Simulation summary

Experiment gives unstrained GaSe (phase not stated) an electron mass of 1.6 m_e (along c). According to r²SCAN, 3R-gallium(II) selenide (+2% biaxial strain in the (0001) plane) has a mean electron mass of 0.13 m_e.

At the rev-vdW-DF2 level, hexagonal WMoSe2Te2 (P-6m2) (+1% biaxial strain in the (0001) plane) shows a volume of 23.2 Å³/atom.

According to GGA-PBEsol, tetragonal Sr3CuFe2O6 (P4/mmm) (-0.8% biaxial strain in the (001) plane) has a lattice constant a of 3.824 Å, a lattice constant c of 10.44 Å, a density of 5.811 g/cm³, a mean distance to the nearest neighbour of 2.072 Å, a shortest distance from O to its first shell of neighbours of 1.912 Å and a longest distance from O to its first shell of neighbours of 1.913 Å.

According to GGA-PBEsol, orthorhombic ZnSnPSb (I2_12_12_1) (remark: without LO-TO splitting) has a top optical phonon of 300 cm-1.

According to GGA-PBEsol, Ta3VSe10 (Cm) (+2% biaxial strain in the (001) plane) has a volume of 28.7 Å³/atom.

According to GGA-PBEsol, gamma-Zn3P2O8 (P21/c) has a calculated band gap of 3.59 eV.

According to LAK, monoclinic Pt2Ni2GeSi3 (Pm) (remark: doubtful: it includes the strain energy of another functional's geometry) has an energy of formation of -0.43 eV/atom.

At the GGA-PBE level, orthorhombic Mg4CaO5 (Immm) shows a calculated smallest direct gap of 4.529 eV.

According to PET-OMAD-S (machine-learned potential), Al5P2As2Sb (R3m) has an elastic constant C44 of 31.41 GPa.

According to GGA-PBE, orthorhombic ZnFeNiO4 (Imma) (-0.5% biaxial strain in the (100) plane) has a density of states within about 0.4 eV of the Fermi level of 0.445 states/eV per atom, a largest spin moment on one atom of 1.290 μB, an energy relative to the unstrained cell of 0.430 meV/atom and a mean in-plane stress, positive in tension of -1.332 GPa.

According to vdW-DF-cx, monoclinic Mn2CoNiP2 (P2_1/m) (+4.5% shear strain between [001] and [010]) has a density of states within about 0.4 eV of the Fermi level of 0.602 states/eV per atom, a spin polarisation near the Fermi level of -38.42 % and a largest spin moment on one atom of 2.463 μB.

At the r²SCAN level, orthorhombic CsNC (Amm2) shows a mean electron mass of 0.69 m_e.

At the r²SCAN+rVV10 level, hexagonal VMoS2Se2 (P-6m2) (at 4.5 GPa) shows a density of states within about 0.2 eV of the Fermi level of 0.071 states/eV per atom, a spin polarisation near the Fermi level of -41.86 % and a largest spin moment on one atom of 1.027 μB.

At the PET-OMat-S (machine-learned potential) level, Cu2ZnSnSSe3 (Cm) (+3% biaxial strain in the (001) plane, other dimensions held) shows an energy relative to the unstrained cell of 15.43 meV/atom and a mean in-plane stress, positive in tension of 3.358 GPa.

According to RPBE, Mn3Co6Ga2Sn (P-3m1) has a calculated band gap of 0.00 eV.

According to r²SCAN, monoclinic AuAgPb3 (C2) (-3% uniaxial strain along [001]) has a lattice constant a of 11.70 Å, a lattice constant b of 6.770 Å, a lattice constant c of 6.756 Å, a density of 11.64 g/cm³, a mean distance to the nearest neighbour of 2.916 Å and a shortest distance from Pb to its first shell of neighbours of 2.887 Å.

As measured, InN (P63mc) has a band gap of 0.7 eV (photoluminescence). At the HSE level, wurtzite InN (P63mc) shows a calculated band gap of 0.72 eV.

According to rev-vdW-DF2, Pb2OTe (P-4m2) has an energy of formation of -0.15 eV/atom.

In the lab, Tl (Im-3m) shows a C11 of 43 GPa (at 523 K, by inelastic neutron scattering), a C12 of 39 GPa (at 523 K, by inelastic neutron scattering) and a C44 of 12 GPa (at 523 K, by inelastic neutron scattering). In the lab, Tl (P63/mmc) shows a shear modulus of 2.67 GPa and a Young's modulus of 7.89 GPa. According to r²SCAN, bcc thallium metal has a mean Fermi velocity of 13.24 10⁵ m/s, a shear modulus (Hill average) of 5.41 GPa, a Young's modulus (Hill average) of 15.39 GPa, an elastic constant C11 of 36.83 GPa, an elastic constant C12 of 31.00 GPa and an elastic constant C44 of 8.18 GPa.

At the r²SCAN level, L12 ScPt3 shows a density of states within about 0.2 eV of the Fermi level of 0.665 states/eV per atom and a mean Fermi velocity of 4.062 10⁵ m/s.

According to GGA-PBE, a sheet of WS2 (tungsten disulphide) (+2% biaxial strain in its plane) (remark: without LO-TO splitting) has a top optical phonon of 416 cm-1.

At the GGA-PBE level, cubic SiSn (Pm-3m) shows an energy of formation of 0.48 eV/atom.

According to GGA-PBE, CoNi3B2 (Fmm2) (+1.5% biaxial strain in the (001) plane) has a lattice constant a of 4.299 Å, a lattice constant b of 7.143 Å, a lattice constant c of 6.966 Å, a density of 7.968 g/cm³, a mean distance to the nearest neighbour of 2.131 Å and a shortest distance from B to its first shell of neighbours of 2.118 Å.

According to MACE-MPA-0 (machine-learned potential), orthorhombic Fe2Pt3Ni3 (Cmmm) (-1.5% uniaxial strain along [010]) has an energy relative to the unstrained cell of 1.810 meV/atom and a uniaxial stress, positive in tension of -2.847 GPa.